DFT results

We ran r2SCAN+rVV10 on Na4SnGeBr2Cl6 [Cm] and found that its V/N is 26.3 Å3/atom.
We ran r²SCAN on Bi3Rh3O11 [No. 164] and found that its V/N is 12.2 Å3/atom.
When CrFe3Si4 [No. 146] is calculated with r²SCAN, the V/N is 11.3 Å3/atom.
When Nb6AlSn [No. 200] is calculated with PBEsol, the V/N is 17.6 Å3/atom.
We ran r²SCAN on CaZrTa2O2N4 [No. 1] and found that its V/N is 12.3 Å3/atom.
When SrCu10O6 [No. 14] is calculated with r2SCAN+U, the V/N is 14.1 Å3/atom.
We ran r2SCAN+U on CuBe4O4F [No. 156] and found that its V/N is 7.8 Å3/atom.
We ran r2SCAN+rVV10 on SrMn2OTe2 [No. 59] and found that its V/N is 25.4 Å3/atom.
When Mg2BeTeSe2 [No. 44] is calculated with r2SCAN+rVV10, the V/N is 24.9 Å3/atom.
We ran r2SCAN+rVV10 on HgZnSnTe4 [No. 82] and found that its V/N is 33.4 Å3/atom.
When CuBe4CoO6 [No. 160] is calculated with r2SCAN+U, the V/N is 7.8 Å3/atom.
When LiZn2GeO4 [No. 121] is calculated with r²SCAN, the V/N is 11.9 Å3/atom.
When ScHS [No. 187] is calculated with r²SCAN, the V/N is 12.5 Å3/atom.
We ran r2SCAN+rVV10 on K4Sr28Sn11Bi28 [No. 81] and found that its V/N is 38.6 Å3/atom.
We ran r²SCAN on AgCu8Be4AuSi4B2S20 [I-4] and found that its V/N is 16.5 Å3/atom.
When Tl2GeTe5 [No. 140] is calculated with r2SCAN+rVV10, the V/N is 32.6 Å3/atom.
When Li10Au3Zn4GaAl2As10 [C2] is calculated with HSE06, the V/N is 17.7 Å3/atom.
We ran r2SCAN+D4 on PaAsTe [No. 129] and found that its V/N is 25.7 Å3/atom.
We ran PBEsol on Co3BeSi4 [No. 166] and found that its V/N is 11.5 Å3/atom.
When ZnAlAsSe [No. 156] is calculated with r²SCAN, the V/N is 22.8 Å3/atom.
When CaPr2YZn2 [No. 99] is calculated with r²SCAN, the V/N is 28.5 Å3/atom.
We ran r2SCAN+rVV10 on IrGe2 [No. 225] and found that its V/N is 17.1 Å3/atom.
We ran optB86b-vdW on Pb4S7 [C2] and found that its V/N is 25.8 Å3/atom.
We ran r²SCAN on rhombohedral BaCeO3 [R-3c] and found that its V/N is 17.2 Å3/atom. When BaCeO3 (R-3c) is measured, the volume is 17.32 Å³/atom (diffraction).
When Au4Ga3 [I-43d] is calculated with r²SCAN, the V/N is 17.8 Å3/atom.
When CsSrAsO3 [No. 143] is calculated with r²SCAN, the V/N is 21.0 Å3/atom.
When 4H-Ag [P63/mmc] is calculated with r²SCAN, the V/N is 17.3 Å3/atom. When Ag (P63/mmc) is measured, the volume is 18.04 Å³/atom (diffraction).
When CsInSb2As2 [No. 5] is calculated with r²SCAN, the V/N is 37.1 Å3/atom.
When HgVO3 [P-1] is calculated with HSEsol, the V/N is 14.1 Å3/atom.
When ordered PbTe0.2S0.8 [No. 87] is calculated with r²SCAN, the V/N is 28.4 Å3/atom.
We ran r2SCAN+rVV10 on MgGa2Se4 [R-3m] and found that its V/N is 24.0 Å3/atom.
We ran r2SCAN+rVV10 on Zn3Ge2Te5 [R3m] and found that its V/N is 27.9 Å3/atom.